r2SCAN gives the (31-1) surface of Ba2NpNbO6 (space group C2/m) a surface formation energy of 0.88 J m⁻². r²SCAN+rVV10 predicts that monoclinic BiScS3 (space group P2_1/m, no. 11) has a calculated density of 4.77 g/cc and a cohesion energy of 4.48 eV per atom. r2SCAN predicts that Cu2Hg2SF6 (space group Fd-3m) has a volume of 14.1 Å3/atom. Measurements on it find a volume of 14.06 Å³/atom (diffraction). r2SCAN predicts that tetragonal Hf4ZrC4 (space group I4/m, no. 87) has a calculated density of 11.21 g/cc, a formation energy ΔE_cp relative to the most competing phases of 28 meV per atom, a cohesion energy of 7.83 eV per atom and a density of states at the Fermi energy of 0.21 per eV per atom. r²SCAN+rVV10 predicts that cubic Hg7Cd24AuTe32 (space group P-43m, no. 215) has a volume of 34.5 Å3/atom. r2SCAN predicts that the tetragonal TiMo7(211) surface (space group P4/mmm, no. 123) has a surface formation energy of 3.33 J m⁻². r²SCAN+D4 predicts that PtTeSe (space group P3m1) has an incompressibility of 55 GPa. G0W0 from r²SCAN predicts that monoclinic Ca2MoO5 (space group C2, no. 5) has a calculated E_g,dir − E_g (G0W0, no excitonic effects) of 0.00 eV. r2SCAN predicts that rhombohedral Y16Bi15WO48 (space group R3, no. 146) (remark: the magnetic order is undecided) has a maximum magnetic moment on an individual atom of 1.39 Bohr magnetons, a μ_0M_s of 0.03 T and an energy gain of the FM state over the most stable alternative spin configuration of 0.0 meV per magnetic atom. r²SCAN+rVV10 predicts that monoclinic NiGa15Bi8P8 (space group C2, no. 5) has a volume of 24.7 Å3/atom. r2SCAN gives the tetragonal Cu3Au2(111) surface (space group P4/m, no. 83) a surface formation energy of 1.33 J m⁻². Experiment gives Cu0.6Au0.4 (alloy) a mean surface energy of 0.93 J/m² (1123 K). r²SCAN+U predicts that rhombohedral MgNiMn3O8 (space group R-3m, no. 166) has a calculated minimum direct band gap of 2.43 eV. r2SCAN predicts that the tetragonal LaMg6Ga2(001) surface (space group P4/mmm, no. 123) (remark: on the first side of (001), next to Mg) has a r2SCAN E_act for surface dissociation of H2 (gas-phase initial state) of 0.773 eV, an E_FS(H2 dissociation, adjacent fragments, r²SCAN) of -0.27 eV and a r2SCAN saddle-point energy for H2 dissociation of 0.77 eV. r2SCAN gives a neutral calcium-site vacancy in monoclinic Ca2Pt2Ga (space group C2/c, no. 15) a ΔM_tot per vacancy of 0.00 Bohr magnetons. r²SCAN+U gives Dy2O3 (space group Ia-3) (no spin) a volume of 14.9 Å3/atom. Measurements on Dy2O3 (Ia-3) find a volume of 15.01 Å³/atom (diffraction). r2SCAN gives triclinic Y7ZrSi8O28 (space group P1, no. 1) a ΔH_f of -3.44 eV per atom.